First-principles data

Within MACE-MPA-0 (machine-learned potential), Nb3TaN4 (Pm-3m) is found to have a Hill shear modulus of 47.86 GPa, a Young's modulus E in the Hill approximation of 137.1 GPa, a C11 of 617.4 GPa, a C12 of 194.2 GPa, a C44 of 4.94 GPa and a Poisson's ratio ν_H in the Hill approximation of 0.432. Within rev-vdW-DF2, rock salt PbSe is found to have a Hill shear modulus of 28.68 GPa, a Young's modulus E in the Hill approximation of 72.30 GPa, a C11 of 129.8 GPa, a C12 of 10.48 GPa and a C44 of 16.72 GPa. In the lab, it shows a shear modulus of 25.3 GPa (300 K, ultrasonic pulse-echo), a Young's modulus of 65.2 GPa (300 K, from measured sound speeds, ultrasonic pulse-echo), a C11 of 123.7 GPa (rock salt, 298 K), a C12 of 19.3 GPa (rock salt, 298 K) and a C44 of 15.9 GPa (300 K). Within LDA, PdBr2 (R-3m) (remark: doubtful: the cell is unstable against strain in DFT) is found to have a Hill shear modulus of 12.05 GPa, a Young's modulus E in the Hill approximation of 33.46 GPa, a C11 of 70.51 GPa, a C12 of 43.99 GPa, a C13 of 38.25 GPa and a C33 of 67.99 GPa. zinc-blende GaAs (F-43m) was studied in r2SCAN, where its Hill shear modulus equals 47.68 GPa, its Young's modulus E in the Hill approximation equals 117.3 GPa, its C11 equals 117.0 GPa, its C12 equals 49.91 GPa and its C44 equals 60.33 GPa. Measurements on it find a shear modulus of 46.6 GPa, a Young's modulus of 120 GPa (zincblende), a C11 of 119 GPa (cubic, 298 K), a C12 of 56.6 GPa (298 K) and a C44 of 59.6 GPa (cubic, 298 K). Within LDA, Al2NP (P3m1) is found to have a Hill shear modulus of 58.58 GPa, a Young's modulus E in the Hill approximation of 151.4 GPa, a C11 of 195.6 GPa, a C12 of 81.65 GPa, a C13 of 70.71 GPa and a C33 of 263.2 GPa. Within PET-OMat-S (machine-learned potential), Hf₃Ge₃N₈ (R3, #146) is found to have a Hill shear modulus of 51.89 GPa, a Young's modulus E in the Hill approximation of 135.6 GPa, a C11 of 150.2 GPa, a C12 of 65.38 GPa, a C13 of 96.34 GPa and a C33 of 323.4 GPa. MoTi₂N₃ (Immm, #71) was studied in SevenNet-l3i5 (machine-learned potential), where its Hill shear modulus equals 75.51 GPa and its Young's modulus E in the Hill approximation equals 206.1 GPa. LaSb2FeO6 (R3) was studied in PET-OMat-S (machine-learned potential) (remark: doubtful: it relaxed to a cell whose proportions differ from the given one's by over 8%), where its Hill shear modulus equals 18.52 GPa, its Young's modulus E in the Hill approximation equals 50.47 GPa, its C11 equals 115.5 GPa, its C12 equals 70.71 GPa, its C13 equals 38.12 GPa and its C33 equals 66.93 GPa. Within PBE+D4, CdO (P4₂/mnm, #136) (remark: doubtful) is found to have a Hill shear modulus of 12.03 GPa, a Young's modulus E in the Hill approximation of 34.44 GPa and a Poisson's ratio ν_H in the Hill approximation of 0.432. Within SevenNet-l3i5 (machine-learned potential), HfTa3O8 (Pmmm) is found to have a Hill shear modulus of 68.54 GPa and a Young's modulus E in the Hill approximation of 187.8 GPa. Within SevenNet-l3i5 (machine-learned potential), face-centered cubic Al is found to have a Hill shear modulus of 17.54 GPa, a Young's modulus E in the Hill approximation of 48.86 GPa, a C11 of 103.6 GPa, a C12 of 62.06 GPa, a C44 of 15.66 GPa and a Poisson's ratio ν_H in the Hill approximation of 0.393. In experiments on it, the shear modulus is 26 GPa (bulk), the Young's modulus is 69 GPa (bulk), the C11 is 106.8 GPa (fcc, single crystal), the C12 is 61.3 GPa (cubic, single crystal, 298 K), the C44 is 28.3 GPa (fcc, single crystal) and the Poisson's ratio is 0.34. Within PBE, In₃GaN₄ (P4̄3m, #215) (remark: doubtful) is found to have a Hill shear modulus of 57.72 GPa, a Young's modulus E in the Hill approximation of 151.0 GPa, a C11 of 174.7 GPa, a C12 of 109.5 GPa, a C44 of 84.57 GPa and a Poisson's ratio ν_H in the Hill approximation of 0.308. Mn₂SeTe (P3m1, #156) was studied in MACE-MPA-0 (machine-learned potential) (remark: not the ground state), where its Hill shear modulus equals 13.72 GPa, its Young's modulus E in the Hill approximation equals 36.81 GPa, its C11 equals 57.56 GPa, its C12 equals 28.49 GPa, its C13 equals 27.17 GPa and its C33 equals 66.95 GPa. Within SevenNet-0 (machine-learned potential), Ti₂PbCaO₆ (Pmm2, #25) is found to have a Hill shear modulus of 36.63 GPa, a Young's modulus E in the Hill approximation of 92.75 GPa, a Poisson's ratio ν_H in the Hill approximation of 0.266, a polycrystalline longitudinal sound velocity of 4.652 km s⁻¹, a speed of sound (shear waves, polycrystal) of 2.627 km s⁻¹ and an elastic Debye temperature θ_D of 363.3 K. Within PBEsol, AlSb (F4̄3m, #216) is found to have a Hill shear modulus of 29.17 GPa, a Young's modulus E in the Hill approximation of 74.11 GPa, a C11 of 80.76 GPa, a C12 of 40.36 GPa and a C44 of 37.31 GPa. Experiment gives it a shear modulus of 31.9 GPa, a Young's modulus of 79.4 GPa (zincblende, isotropic polycrystal average), a C11 of 88.34 GPa (zinc blende, 296 K, ultrasound), a C12 of 44.3 GPa (300 K) and a C44 of 40.76 GPa (zinc blende, 300 K). Within PET-MAD-S 1.6 (machine-learned potential), CuSbN2 (I-42d) is found to have a Hill shear modulus of 43.70 GPa, a Young's modulus E in the Hill approximation of 118.5 GPa, a C11 of 163.1 GPa, a C12 of 114.4 GPa, a C13 of 121.4 GPa and a C33 of 194.2 GPa. Al₆NiCoRu (P3m1, #156) was studied in SevenNet-l3i5 (machine-learned potential), where its Hill shear modulus equals 18.93 GPa, its Young's modulus E in the Hill approximation equals 53.49 GPa, its C11 equals 121.8 GPa, its C12 equals 85.12 GPa, its C13 equals 90.54 GPa and its C33 equals 149.4 GPa. rock-salt InN (Fm-3m) (on the lattice of ScN) was studied in PET-OMat-S (machine-learned potential), where its Hill shear modulus equals 119.2 GPa, its Young's modulus E in the Hill approximation equals 309.9 GPa, its C11 equals 431.1 GPa, its C12 equals 172.2 GPa, its C44 equals 112.8 GPa and its Poisson's ratio ν_H in the Hill approximation equals 0.300. Within MACE-MPA-0 (machine-learned potential), KCo2Mg9 (P6/mmm) is found to have a Hill shear modulus of 12.25 GPa, a Young's modulus E in the Hill approximation of 31.47 GPa, a C11 of 47.56 GPa, a C12 of 14.42 GPa, a C13 of 23.40 GPa and a C33 of 22.20 GPa. rhombohedral graphite (C) (R-3m) (started as R-3m (form 2)) was studied in rev-vdW-DF2, where its Hill shear modulus equals 115.8 GPa, its Young's modulus E in the Hill approximation equals 279.4 GPa, its total-energy difference E − E_P63/mmc equals -2.08 meV per atom and its Poisson's ratio ν_H in the Hill approximation equals 0.207. In the lab, C (diamond, Fd-3m) shows a shear modulus of 511.1 GPa (single crystal, unrelaxed, resolved on {111}<110> slip system, from measured elastic constants), a Young's modulus of 1100 GPa (bulk) and a Poisson's ratio of 0.07 (298 K). V₂TiLiO₆ (Cm, #8) was studied in PET-OMat-S (machine-learned potential), where its Hill shear modulus equals 44.31 GPa and its Young's modulus E in the Hill approximation equals 112.1 GPa. PbSi₅C₆ (Cm, #8) was studied in PET-OMAD-S+D3(BJ) (machine-learned potential), where its Hill shear modulus equals 131.7 GPa and its Young's modulus E in the Hill approximation equals 322.6 GPa. Within SevenNet-0 (machine-learned potential), Mg2SnSiO6 (R3) is found to have a Hill shear modulus of 78.89 GPa, a Young's modulus E in the Hill approximation of 202.9 GPa, a C11 of 319.9 GPa, a C12 of 137.2 GPa, a C13 of 76.00 GPa and a C33 of 237.5 GPa. Within PBE+D3(BJ), cubic FeSe₂ is found to have a Hill shear modulus of 110.2 GPa, a Young's modulus E in the Hill approximation of 260.9 GPa, a total-energy difference E − E_Pnnm of 14.82 meV per atom, a Poisson's ratio ν_H in the Hill approximation of 0.183, a polycrystalline longitudinal sound velocity of 6.111 km s⁻¹ and a speed of sound (shear waves, polycrystal) of 3.805 km s⁻¹.